DFT results

HSE06 hybrid DFT gives La8Ga15AsO36 (Cm) a calculated minimum direct energy gap of 4.06 eV, a calculated band gap with SOC of 3.99 eV, a density ρ of 5.82 g cm⁻³ and an E_hull (compound itself excluded from the hull) of 112 meV per atom.
r2SCAN meta-GGA gives Mn5Pt6Sb5 (I-4) a density ρ of 11.06 g cm⁻³, an E_hull (compound itself excluded from the hull) of 110 meV per atom, an energy of cohesion of 4.46 eV per atom and a total density of states (TDOS) at EF of 0.42 per eV per atom.
In experiments on AgF (Fm-3m), the volume is 14.89 Å³/atom (diffraction). rev-vdW-DF2 gives AgF (silver(I) fluoride) (Cmcm) a cell volume per atom of 15.3 Å³/atom.
r²SCAN+U predicts that Zn5Ni24VO30 (C2/m) has an E_form of -1.32 eV per atom.
r²SCAN+U gives Ca2MnSnO6 (P21/c) a magnetic moment of 0.30 μB per atom.
r2SCAN meta-GGA gives Gd2Mo3O12 (gadolinium molybdate) (P2_13) (remark: the magnetic order is undecided) a magnetic moment of 0.00 μB per atom.
r2SCAN meta-GGA gives Co5Ni3Pt7 (Cmmm) an elastic shear modulus of 96 GPa and an E-modulus of 251 GPa.
r²SCAN+rVV10 gives Pd8BiS (I4/mmm) an E_form of -0.16 eV per atom.
r2SCAN meta-GGA predicts that RuO4 (ruthenium tetroxide) (C2/c) has an incompressibility of 10 GPa.
r2SCAN meta-GGA gives CsSr3Ni8Ge2As6 (P4/mmm) an elastic shear modulus of 29 GPa and an E-modulus of 74 GPa.
r2SCAN meta-GGA gives Rb2Mg7Mo12O32 (R-3m) a largest atomic magnetic moment of 0.03 μ_B, a magnetic polarization J of 0.01 T and a magnitude of the spin polarisation of the Fermi-level density of states of 14 %.
r²SCAN+rVV10 predicts that RaMgF4 (Cmcm) has a density ρ of 6.20 g cm⁻³, an E_hull (compound itself excluded from the hull) of 9 meV per atom and an energy of cohesion of 5.19 eV per atom.
r2SCAN meta-GGA predicts that Tl2ScGaSe4 (P2/m) has a magnetic moment of 0.00 μB per atom.
HSE06 hybrid DFT predicts that Ca6HfO8 (Fmmm) has a calculated band gap Eg of 5.39 eV.
r2SCAN meta-GGA predicts that ScHf2ZrC2N2 (Pmma) has a magnetic moment of 0.00 μB per atom.
r2SCAN meta-GGA predicts that the (010) surface of Ba2As7Br (P21/m) has a surface formation energy of 0.26 J m-2.
r²SCANh predicts that Mg3NiO4 (Cm) (remark: the magnetic order is undecided) has a largest atomic magnetic moment of 1.65 μ_B, a magnetic polarization J of 0.00 T and an energetic preference for ferromagnetism over the lowest-lying alternative ordering of -1 meV per magnetic atom.
r2SCAN meta-GGA predicts that a neutral missing O atom in Ru2Nb3O10 (Pna2_1) (μ_O at the O-rich limit) has a formation energy E_f of 4.38 eV.
G0W0 from r²SCAN (with r²SCAN's spin-orbit coupling added) predicts that AgMg3Pd(PO4)3 (Imma) has a calculated smallest direct gap from G0W0 with spin-orbit coupling of 3.45 eV and a smallest vertical gap minus band gap by single-shot GW including spin-orbit effects of 0.04 eV.
r²SCAN+rVV10 predicts that Ge4Se7F2 (C222_1) has a cell volume per atom of 24.7 Å³/atom.
r2SCAN meta-GGA gives the (120) surface of Nb5S4 (I4/m) (remark: perhaps lowered by a distortion) a surface formation energy of 1.06 J m-2.
r2SCAN meta-GGA gives NbO-type molybdenum mononitride (1 0 0) a surface formation energy of 1.79 J m-2.
r2SCAN meta-GGA gives the (100) surface of MnAs2 (Pnnm) a work function of 4.86 eV.
r²SCAN+rVV10 gives ordered CsScTe1.5S0.5 (P3m1) an E_form of -1.58 eV per atom.